At the vdW-DF2 level, cubic GeC₂P₄ (Pn-3m) (remark: doubtful: it includes the strain energy of another functional's geometry) shows an energy of formation of 1.1 eV/atom. According to GGA-PBEsol, orthorhombic In₂GeS (Pmn2₁) has a volume of 28 Å³/atom. According to MACE-MPA-0 (machine-learned potential), In2GaPAs2 (Imm2) has an elastic Debye temperature of 256.5 K. At the r2SCAN+D3(BJ) level, monoclinic InSH (Pm) (+2% strain along the [001] axis, no transverse cell relaxation) shows a mean electron mass of 0.32 m_e. At the r²SCAN level, NbVN2 (Imm2) shows a volume of 10 Å³/atom. At the r²SCAN level, NbO (Pm-3m) (+2.25% shear strain between [001] and [110]) shows a density of states within about 0.2 eV of the Fermi level of 0.337 states/eV per atom, an energy relative to the unstrained cell of 2.369 meV/atom and a shear stress of 2.704 GPa. At the MACE-MPA-0+D3(BJ) (machine-learned potential) level, tetragonal tetrabromogermane (I-42m) (at 4.5 GPa) shows a volume of 28 Å³/atom. As measured, GeBr4 (P21/c) at ambient pressure has a volume of 34.68 Å³/atom (93 K, diffraction). According to mBEEF, tetragonal PbAl₂SnO₆ (P4/mmm) has a calculated band gap of 0.0 eV. At the LDA+U level, rhombohedral LiGaMn₂O₆ (R3) (ferromagnetic order) shows a largest spin moment on one atom of 3.078 μB. According to GGA-PBEsol, tetragonal Ba₂TaO₄ (I4/mmm) ([001] axis strained uniaxially by -0.8%) has a density of states within about 0.2 eV of the Fermi level of 0.295 states/eV per atom, an energy relative to the unstrained cell of 0.442 meV/atom and a uniaxial stress, positive in tension of -1.442 GPa. According to HSE06+D3(BJ), rhombohedral CuGaSTe (R3m) has a calculated band gap of 0.6 eV. According to LDA, brookite TiO2 (Pbca) (+5.4% shear strain between [001] and [100]) has a calculated smallest direct gap of 2.180 eV. As measured, unstrained TiO2 (brookite, Pbca) has a band gap of 3.0 eV. According to GGA-PBEsol, Sr2Y2O5 (P4/mmm) has an energy of formation of -3.1 eV/atom. At the GGA-PBEsol level, rhombohedral PtPd₂Ni₄ (R3m) (ferromagnetic (11-20) sheets with alternating magnetization) shows a density of states within about 0.4 eV of the Fermi level of 2.070 states/eV per atom, a largest spin moment on one atom of 0.471 μB and an energy relative to the ferromagnetic start of 65.74 meV per Ni atom. At the rev-vdW-DF2 level, triclinic Se₂S (P1) (-3.6% equibiaxial strain in (001), other strain components zero) shows a mean electron mass of 0.25 m_e. At the HSE level, MgHg2S3 (Cc) shows a volume of 25 Å³/atom. At the v2-sregTM level, tetragonal TaW₆Mo (P4/mmm) shows a density of states within about 0.2 eV of the Fermi level of 0.370 states/eV per atom. At the PET-MAD-S 1.6 (machine-learned potential) level, tetragonal Y₄Rh₃Pt (P4/mmm) (+3% isotropic strain within the (110) plane) shows an energy relative to the unstrained cell of 17.05 meV/atom and a mean in-plane stress, positive in tension of 4.487 GPa. According to r²SCAN, Ba2IrRuIn4 (Amm2) has a density of 8.089 g/cm³, a mean distance to the nearest neighbour of 2.873 Å, a lattice constant a of 8.076 Å, a lattice constant b of 4.441 Å and a mean distance from the Ru site to its 9 nearest neighbours of 2.993 Å. According to MACE-MPA-0 (machine-learned potential), monoclinic LaRuAl (C2/m) has a lowest optical phonon at the zone centre (negative if imaginary) of 70.45 cm⁻¹. According to GGA-PBEsol, tetragonal Sc₅As₄S (I4/mmm) has an elastic constant C33 of 224.8 GPa, an elastic constant C44 of 46.26 GPa, a Poisson's ratio (Hill average) of 0.234, a longitudinal speed of sound in a polycrystal of 6.088 km/s, a transverse speed of sound in a polycrystal of 3.590 km/s and an elastic Debye temperature of 441.7 K. At the rev-vdW-DF2 level, CuSnBi (I4mm) shows a volume of 23 Å³/atom. At the GGA-PBEsol level, rhombohedral SrNiH₆ (R-3m) shows a volume of 9 Å³/atom. According to OFR2, tetragonal Ta₅Cr₃ (P4/mmm) has a calculated band gap of 0.0 eV.